Within DFT-PBEsol, Cs₂PbCl₂Br₂ [I4/mmm] is found to have a θD^el of 124.9 K.
LaCuGa₃ [Fmm2] was studied in DFT-r2SCAN, where its θD^el equals 329.0 K. In experiments on LaCuGa3 (I4mm), the Debye temperature is 328 K (powder, calorimetric, heat capacity).
Ag₄Zn [C2/m] was studied in DFT-PBEsol, where its θD^el equals 215.6 K.
ZrNb₂Mo [P4/mmm] was studied in DFT-PBEsol, where its θD^el equals 311.8 K.
ordered Sc₀.₇₅Al₀.₂₅N [P-43m] was studied in DFT (LDA), where its θD^el equals 545.2 K.
Within SevenNet-l3i5+D3(BJ) (machine-learned potential), SrPbScBiO6 [R3] is found to have a θD^el of 261.3 K.
HfTiNbSn [P4mm] was studied in DFT-PBEsol, where its θD^el equals 295.4 K.
TeSeO₄ [C222₁] was studied in AM05, where its θD^el equals 245.3 K.
Cu₂ZnPbS₄ [Pmn2₁] was studied in PET-OMAD-S (machine-learned potential), where its θD^el equals 249.0 K.
Within DFT-PBEsol, SrLaCuTe₃ [P2₁/m] is found to have a θD^el of 182.4 K.
Within DFT-r2SCAN, Pd₂Ag₂Zn [I4/mmm] is found to have a θD^el of 272.1 K.
Within DFT-PBEsol, Nb₂Co₂Cu [P4/mbm] is found to have a θD^el of 384.0 K.
LaPd₂Au [Pmma] was studied in DFT-PBEsol, where its θD^el equals 211.9 K.
Ti₂WAl [P4/mmm] was studied in DFT-PBEsol, where its θD^el equals 412.4 K.
Fr4K2I3Cl3 [P-3m1] was studied in DFT-r2SCAN, where its θD^el equals 103.1 K.
Within DFT-PBEsol, MnCo₃ [R-3m] (remark: doubtful) is found to have a θD^el of 592.4 K.